{"compound": "orthorhombic Mn2PtNi5", "space_group": "Cmmm", "method": "GGA-PBEsol", "density [g/cm³]": 10.84, "mean distance to the nearest neighbour [Å]": 2.488, "lattice constant a [Å]": 7.163, "lattice constant b [Å]": 7.192, "lattice constant c [Å]": 3.559, "mean distance from the Mn site to its 12 nearest neighbours [Å]": 2.531}
{"compound": "monoclinic Sr2HfSnO6", "space_group": "C2/m", "method": "GGA-PBE", "density [g/cm³]": 6.829, "mean distance to the nearest neighbour [Å]": 2.171, "lattice constant a [Å]": 10.03, "lattice constant b [Å]": 5.807, "lattice constant c [Å]": 5.826, "β of the conventional cell [°]": 125.5}
{"compound": "InGa3Te4", "space_group": "P3m1", "method": "r2SCAN+D3(BJ)", "density [g/cm³]": 5.468, "mean distance to the nearest neighbour [Å]": 2.614, "lattice constant a [Å]": 4.129, "lattice constant c [Å]": 17.16, "mean distance from the Te site to its 3 nearest neighbours [Å]": 2.712}
{"compound": "tetragonal Co2CuAl", "space_group": "P4/mmm", "method": "GGA-PBE", "density [g/cm³]": 7.513, "mean distance to the nearest neighbour [Å]": 2.463, "lattice constant a [Å]": 2.864, "lattice constant c [Å]": 5.617, "mean distance from the Co site to its 12 nearest neighbours [Å]": 2.588}
{"compound": "cubic ZnMn2Se4", "space_group": "Fd-3m", "method": "GGA-PBE", "density [g/cm³]": 5.358, "mean distance to the nearest neighbour [Å]": 2.507, "lattice constant a [Å]": 10.68, "mean distance from the Se site to its 4 nearest neighbours [Å]": 2.552, "experimental value": "a = 10.9 Å (spinel)"}
{"compound": "W", "method": "GGA-PBEsol", "density [g/cm³]": 19.47, "mean distance to the nearest neighbour [Å]": 2.731, "lattice constant a [Å]": 3.154, "mean distance from the W site to its 8 nearest neighbours [Å]": 2.731, "experimental value": "density = 19.3 g/cm³ (bulk), a = 3.17 Å (bcc)"}
{"compound": "alarsite (AlAsO4)", "method": "GGA-PBEsol", "density [g/cm³]": 3.304, "mean distance to the nearest neighbour [Å]": 1.706, "lattice constant a [Å]": 5.050, "lattice constant c [Å]": 11.33, "mean distance from the As site to its 4 nearest neighbours [Å]": 1.697, "experimental value": "density = 3.359 g/cm³ (trigonal), a = 5.04, c = 11.24 Å (hexagonal)"}
{"compound": "trigonal Ge2SbScO5", "space_group": "P3m1", "method": "rev-vdW-DF2", "density [g/cm³]": 4.900, "mean distance to the nearest neighbour [Å]": 2.040, "lattice constant a [Å]": 3.259, "lattice constant c [Å]": 14.44, "mean distance from the Sc site to its 3 nearest neighbours [Å]": 2.041}
{"compound": "orthorhombic Ga2B3N4As", "space_group": "Imm2", "method": "r²SCAN", "density [g/cm³]": 5.312, "mean distance to the nearest neighbour [Å]": 1.788, "lattice constant a [Å]": 2.961, "lattice constant b [Å]": 2.969, "lattice constant c [Å]": 21.54, "mean distance from the B site to its first shell of neighbours [Å]": 1.700}
{"compound": "trigonal ordered Na0.5Li0.5Te0.25Se0.75", "space_group": "P3m1", "method": "GGA-PBE", "density [g/cm³]": 3.622, "mean distance to the nearest neighbour [Å]": 2.745, "lattice constant a [Å]": 4.552, "lattice constant c [Å]": 10.85, "mean distance from the Te site to its first shell of neighbours [Å]": 2.646}
{"compound": "wurtzite InSb", "method": "GGA-PBE", "density [g/cm³]": 5.381, "mean distance to the nearest neighbour [Å]": 2.870, "lattice constant a [Å]": 4.679, "lattice constant c [Å]": 7.699, "mean distance from the Sb site to its 4 nearest neighbours [Å]": 2.873, "experimental value": "InSb (P63mc): a = 4.571, c = 7.522 Å (nanostructure, X-ray diffraction); InSb (cubic -43m, F-43m): density = 5770 kg/m³"}
{"compound": "rhombohedral LiAlC2O6", "space_group": "R-3", "method": "LDA", "density [g/cm³]": 3.084, "mean distance to the nearest neighbour [Å]": 1.428, "lattice constant a [Å]": 4.493, "lattice constant c [Å]": 14.22, "mean distance from the Li site to its 6 nearest neighbours [Å]": 2.125}
{"compound": "LuIn3", "space_group": "Pm-3m", "method": "GGA-PBEsol", "density [g/cm³]": 9.324, "mean distance to the nearest neighbour [Å]": 3.198, "lattice constant a [Å]": 4.523, "mean distance from the Lu site to its 12 nearest neighbours [Å]": 3.198, "experimental value": "a = 4.553 Å (diffraction)"}
{"compound": "rhombohedral GaBSb2", "space_group": "R3m", "method": "GGA-PBEsol", "density [g/cm³]": 5.869, "mean distance to the nearest neighbour [Å]": 2.372, "lattice constant a [Å]": 3.990, "lattice constant c [Å]": 19.95, "mean distance from the Sb site to its first shell of neighbours [Å]": 2.421}
{"compound": "rhombohedral In2NS", "space_group": "R-3m", "method": "GGA-PBE", "density [g/cm³]": 6.588, "mean distance to the nearest neighbour [Å]": 2.523, "lattice constant a [Å]": 3.624, "lattice constant c [Å]": 18.33, "mean distance from the S site to its 6 nearest neighbours [Å]": 2.750}
{"compound": "Sn3Ge3P8", "space_group": "R-3m", "method": "GGA-PBE", "density [g/cm³]": 4.392, "mean distance to the nearest neighbour [Å]": 2.484, "lattice constant a [Å]": 7.646, "lattice constant c [Å]": 18.41, "mean distance from the P site to its first shell of neighbours [Å]": 2.566}
{"compound": "Pb2ZnS3", "space_group": "P3m1", "method": "GGA-PBE", "density [g/cm³]": 5.409, "mean distance to the nearest neighbour [Å]": 2.583, "lattice constant a [Å]": 4.000, "lattice constant c [Å]": 12.76, "mean distance from the Pb site to its 4 nearest neighbours [Å]": 2.895}
{"compound": "orthorhombic AuOH", "space_group": "Fddd", "method": "GGA-PBE", "density [g/cm³]": 10.22, "mean distance to the nearest neighbour [Å]": 1.884, "lattice constant a [Å]": 6.986, "lattice constant b [Å]": 8.250, "lattice constant c [Å]": 9.655, "mean distance from the Au site to its 6 nearest neighbours [Å]": 2.107}
{"compound": "rhombohedral InAuN2", "space_group": "R-3m", "method": "GGA-PBEsol", "density [g/cm³]": 11.34, "mean distance to the nearest neighbour [Å]": 2.311, "lattice constant a [Å]": 3.299, "lattice constant c [Å]": 15.84, "mean distance from the Au site to its 6 nearest neighbours [Å]": 2.305}
{"compound": "Ta2O5", "space_group": "Pbam", "method": "LDA", "density [g/cm³]": 6.298, "mean distance to the nearest neighbour [Å]": 1.850, "lattice constant a [Å]": 5.631, "lattice constant b [Å]": 11.74, "lattice constant c [Å]": 3.526, "shortest distance from Ta to another atom [Å]": 1.808, "experimental value": "Ta2O5 (phase not stated): density = 8.2 g/cm³ (printed as specific gravity)"}
{"compound": "GaIn6P7", "space_group": "R3m", "method": "GGA-PBEsol", "density [g/cm³]": 4.695, "mean distance to the nearest neighbour [Å]": 2.502, "lattice constant a [Å]": 4.113, "lattice constant c [Å]": 70.63, "mean distance from the In site to its 4 nearest neighbours [Å]": 2.534}
{"compound": "PbCaFeNbO6", "space_group": "F-43m", "method": "GGA-PBE", "density [g/cm³]": 6.682, "mean distance to the nearest neighbour [Å]": 2.122, "lattice constant a [Å]": 7.879, "mean distance from the Pb site to its 12 nearest neighbours [Å]": 2.786}
{"compound": "FeSn2", "space_group": "I4/mcm", "system": "spins alternating (110) planes", "method": "GGA-PBEsol", "density [g/cm³]": 8.951, "mean distance to the nearest neighbour [Å]": 2.705}
{"compound": "orthorhombic ordered Cd0.2Mg0.8S0.2Te0.8", "space_group": "Imm2", "method": "GGA-PBE", "density [g/cm³]": 3.874, "mean distance to the nearest neighbour [Å]": 2.685, "lattice constant a [Å]": 4.510, "lattice constant b [Å]": 22.60, "lattice constant c [Å]": 6.327, "mean distance from the Mg site to its 4 nearest neighbours [Å]": 2.763}